1. La4PtO8 in Cmmm: evGW0@r²SCAN theoretical direct gap E$_{g}$,dir 3.702 eV
2. HfNi$_{2}$Si$_{2}$ in I4/mmm, +0.5% uniaxial strain along [110]: r2SCAN lattice constant a 3.731 angstrom, c-axis lattice parameter 9.583 angstrom, density ρ 8.766 g/cc, average nearest-neighbour interatomic distance 2.370 angstrom, smallest first-neighbour distance of silicon 2.244 angstrom, maximum first-shell bond length around silicon 2.295 angstrom
3. Ta$_{4}$Se$_{3}$S$_{5}$ in R3m: rVV10 (remark: without LO-TO splitting) highest optical phonon frequency at Γ 344 cm^-1
4. CdPbF$_{6}$ in R$\bar{3}$, at 6 GPa: PBEsol cell volume per atom 13.5 A^3/atom
5. Li$_{5}$NCl$_{2}$ in Immm: TASK (remark: doubtful) directionally averaged hole effective mass (harmonic mean) 5.108 m_e
6. MgBeSnPbAs$_{4}$ in C2: evGW0@r²SCAN (remark: doubtful) theoretical direct gap E$_{g}$,dir 0.560 eV
7. cubic TaC, +1.6% biaxial strain in the (001) plane: MACE-MPA-0 (machine-learned potential) cell volume per atom 11.4 A^3/atom; vs observed: unstrained TaC (Fm-3m): volume 11.04 Å³/atom (diffraction)
8. Mg$_{2}$CuAlTe$_{4}$ in I$\bar{4}$2m: vdW-DF directionally averaged hole effective mass (harmonic mean) 0.541 m_e, modulus of rigidity (Hill average) 15.96 GPa, modulus of elasticity (Hill average) 41.71 GPa, second-order elastic constant C$_{11}$ 47.77 GPa, second-order elastic constant C$_{12}$ 28.32 GPa
9. NbZr2SiC4 in P3m1, on the lattice of NbTi2SiC4: r2SCAN DOS near E$_{F}$ (about ±0.2 eV) 0.311 states/eV per atom
10. AgCu2In4 in R-3m: r2SCAN bulk modulus 71 GPa
11. TiZnAu in I4mm: mTASK net spin moment 0.47 Bohr magnetons per atom
12. Nb9Ir in C2/m: PET-OMat-S (machine-learned potential) bulk modulus 191 GPa
13. K$_{6}$AsBi in P$\bar{6}$m2: PBEsol (remark: without LO-TO splitting) highest optical phonon frequency at Γ 138 cm^-1
14. SrVCoP$_{2}$ in I$\bar{4}$m2: MACE-MPA-0 (machine-learned potential) heat of formation -0.84 eV per atom
15. Ti$_{4}$NiAg in P4/mmm, +2% biaxial strain in the (110) plane: PET-OMat-S (machine-learned potential) strain-induced change in total energy 6.362 meV atom⁻¹, mean in-plane stress σ$_{∥}$ (positive = tensile) 2.793 GPa
16. Bi$_{2}$RuAlO$_{6}$ in R$\bar{3}$m, on the lattice of Bi2RuFeO6: PBEsol DOS near E$_{F}$ (about ±0.2 eV) 0.328 states/eV per atom, spin polarization around the Fermi energy -89.86 %, maximum local spin moment 0.771 Bohr magnetons